Computed values

AcBiThO<sub>6</sub> (actinium bismuth thorium oxide) [Imm2, #44] by HSE06 -> calculated minimum direct energy gap 0.86 eV
BeSnP<sub>2</sub> (beryllium tin phosphide) [I-42d, #122] by HSE06 -> calculated minimum direct energy gap 1.76 eV
Pb<sub>2</sub>ReO<sub>4</sub> (lead rhenium oxide) [Pbam, #55] by HSE06 -> calculated minimum direct energy gap 1.36 eV
Fe4Ga2O9 [P-3c1] by HSE06 -> calculated minimum direct energy gap 3.56 eV
Zn2MoO5 [C2] by HSE06 -> calculated minimum direct energy gap 3.36 eV
CaHg<sub>2</sub>F<sub>6</sub> (calcium mercury fluoride) [P-31m, #162] by HSE06 -> calculated minimum direct energy gap 4.36 eV, calculated E<sub>gap</sub> with SO coupling 3.83 eV
chalcopyrite magnesium silicon arsenide [I-42d, #122] by HSE06 -> calculated minimum direct energy gap 1.78 eV; vs experiment: optical gap = 1.83 eV (at an unstated temperature)
magnesium orthosilicate [Pmma, #51] by HSE06 -> calculated minimum direct energy gap 6.55 eV; vs experiment: Mg2SiO4 (forsterite, Pnma): band gap = 8.4 eV (single crystal)